* portlandite (Ca(OH)2): DFT (r2SCAN) computed band-gap energy 4.90 eV
* LuCoSi3 (I4mm, tetragonal): DFT (r2SCAN) computed band-gap energy 0.00 eV
* Y2O2S (Immm, orthorhombic): DFT (r2SCAN) computed band-gap energy 3.52 eV [experiment: Y2O2S (P-3m1): band gap 4.7 eV]
* BiCdO2Br (Cmcm, orthorhombic): hybrid DFT (HSE06) computed band-gap energy 2.89 eV [experiment: BiCdO2Br (alloy, I4/mmm): band gap 2.76 eV (nanostructure, diffuse reflectance)]
* Ga4SbAs3 (I-42m, tetragonal): hybrid DFT (HSE06) computed band-gap energy 1.08 eV [experiment: GaAs0.75Sb0.25 (alloy, F-43m): band gap 1.08 eV (film, 300 K, photoemission)]
* Pt3B2 (R-3c), no spin: r²SCAN+rVV10 computed band-gap energy 0.00 eV
* InSnF3 (P4/nmm, tetragonal): hybrid DFT (HSE06) computed band-gap energy 4.02 eV
* Ni2Al2Si (P3m1, trigonal): DFT (r2SCAN) computed band-gap energy 0.00 eV